DFT results

chalcopyrite silver gallium sulfide (I-42d) by SCAN -> lattice constant a 5.733 Å, lattice constant c 10.399 Å [measured: a = 5.753, c = 10.28 Å (chalcopyrite)]
Ta2AlC MAX phase (P63/mmc) by revTPSS -> lattice constant a 3.067 Å, lattice constant c 13.882 Å [measured: a = 3.079, c = 13.854 Å (polycrystal, experiment)]
GdRh2Si2 (I4/mmm) by revPBE -> lattice constant a 4.091 Å, lattice constant c 10.107 Å [measured: a = 4.042, c = 9.986 Å (ThCr2Si2-type tetragonal, powder X-ray diffraction)]
sulvanite Cu3NbS4 (P-43m) by DFT (LDA) -> lattice constant a 5.349 Å [measured: a = 5.5 Å (X-ray diffraction)]
rock-salt CoO (Fm-3m) by HSEsol -> lattice constant a 4.202 Å [measured: a = 4.267 Å (diffraction)]
LuPd3 (Pm-3m) by AM05 -> lattice constant a 4.018 Å [measured: a = 4.029 Å (diffraction)]
lead hafnate (Pbam) by revTPSS -> lattice constant a 5.857 Å, lattice constant b 11.742 Å, lattice constant c 8.189 Å [measured: a = 5.856, b = 11.729, c = 8.212 Å (100 K, diffraction, on the paper's own axes)]
C15 Laves phase CeIr2 by DFT-PBEsol -> lattice constant a 7.527 Å [measured: a = 7.571 Å (C15 Cu2Mg type)]
PrFe4P12 (Im-3) by HSEsol -> lattice constant a 7.693 Å [measured: a = 7.813 Å (diffraction)]
aluminum by revPBE+D3 -> lattice constant a 3.949 Å [measured: a = 4.049 Å (cubic, 300 K)]
Gd5Si3 (P63/mcm) by RPBE -> lattice constant a 8.666 Å, lattice constant c 6.465 Å [measured: a = 8.513, c = 6.421 Å (diffraction)]
zircon gadolinium vanadate by AM05 -> lattice constant a 7.208 Å, lattice constant c 6.297 Å [measured: a = 7.211, c = 6.35 Å (zircon type, X-ray diffraction)]
CuSe3Br (Pmna) by revPBE (remark: it relaxed far from the starting structure) -> lattice constant a 14.613 Å, lattice constant b 5.551 Å, lattice constant c 7.563 Å [measured: a = 14.363, b = 4.488, c = 7.696 Å (diffraction, on the paper's own axes)]
Ag7PbP3S12 (P21/c) by PBE+D3 -> lattice constant a 10.729 Å, lattice constant b 9.730 Å, lattice constant c 21.049 Å, cell angle β 118.92 degrees
alpha-calcium tetraborate by DFT-PBEsol -> lattice constant a 7.822 Å, lattice constant b 9.863 Å, lattice constant c 14.399 Å, cell angle β 121.19 degrees
α-beryllium sulfate by DFT-HSE06 -> lattice constant a 4.565 Å, lattice constant c 6.920 Å [measured: a = 4.49, c = 6.9 Å (diffraction)]